Computed values

* MgZr$_{4}$Ag in P4/mmm, no. 123, with the lattice vectors of MgZr$_{4}$Cu: LDA calculated E$_{g}$ 0.00 eV
* Si3CSn2 in Imm2, -1.5% biaxial strain in the (100) plane: HSE03 calculated E$_{g}$ 0.00 eV
* dilithium peroxide in P4$_{2}$/mmc, no. 131, with the lattice vectors of AgO: LDA calculated E$_{g}$ 0.00 eV; vs lab value: unstrained LiO (P63/mmc): optical gap = 3.0 eV (powder, 295 K, UV/Vis diffuse reflectance)
* Zn$_{5}$Ag in P4/mmm, no. 123, with the lattice vectors of Au$_{5}$Ag: optPBE-vdW calculated E$_{g}$ 0.00 eV
* K3NbO4 in Imm2, on the lattice of Tl3NbO4: AM05 calculated E$_{g}$ 3.10 eV
* Ga$_{6}$PAs$_{2}$Sb$_{3}$ in P3m1, no. 156: PBEsol calculated E$_{g}$ 0.00 eV
* BaAg$_{2}$Ge$_{3}$ in P6/mmm, no. 191: optB88-vdW calculated E$_{g}$ 0.00 eV
* InGaAl2SbAs3 in Cm: DD-PBE0 calculated E$_{g}$ 0.58 eV
* ScNb$_{2}$B$_{6}$ in P6/mmm, no. 191: LDA calculated E$_{g}$ 0.00 eV
* YInS$_{2}$ in R3m, no. 160: PBEsol+SOC calculated E$_{g}$ 0.85 eV
* Rh2B in Pnnm: HSE06 calculated E$_{g}$ 0.00 eV
* Na$_{3}$LaAc$_{2}$Te$_{6}$ in C2/m, no. 12: TM calculated E$_{g}$ 1.54 eV
* BeCd3S4 in P-43m, +1% biaxial strain in the (001) plane, other dimensions held: M08-HX calculated E$_{g}$ 4.78 eV
* K$_{4}$PdPtS$_{4}$ in Cm, no. 8: DSH calculated E$_{g}$ 3.01 eV
* SnGeSe4 in C2/m, -1.5% biaxial strain in the (100) plane: HSE06+D3(BJ) calculated E$_{g}$ 0.70 eV
* Rh$_{2}$In$_{3}$ in P$\bar{3}$m1, no. 164, -1.6% [0001] uniaxial strain: HISS calculated E$_{g}$ 0.00 eV
* TaAg$_{3}$Zn$_{2}$ in P4/mmm, no. 123: LDA calculated E$_{g}$ 0.00 eV
* Rb$_{3}$TeH in Pm$\bar{3}$m, no. 221: GLLB-SC calculated E$_{g}$ 5.39 eV
* Ga3Al4P7 in I-4m2: LDA calculated E$_{g}$ 1.45 eV
* CuAu-ordered copper aluminum selenide, +0.8% [110] uniaxial strain: GW (G₀W₀@HSE06) calculated E$_{g}$ 2.33 eV; vs lab value: unstrained CuAlSe2 (chalcopyrite, I-42d): band gap = 2.67 eV (298 K)
* RuRh$_{3}$Al$_{4}$ in P4/mmm, no. 123, with the lattice vectors of RuCo$_{3}$Al$_{4}$: HISS calculated E$_{g}$ 0.00 eV
* iron thiochromite in C2/m, no. 12: PBEsol calculated E$_{g}$ 0.00 eV
* cuprous tetrachloroaluminate in I$\bar{4}$, no. 82: SOGGA calculated E$_{g}$ 2.80 eV; vs lab value: CuAlCl4 (P-42c): optical gap = 4.3 eV (powder, diffuse reflectance edge)
* CdHg3Zn2Te6 in P3m1: r2SCANh calculated E$_{g}$ 0.75 eV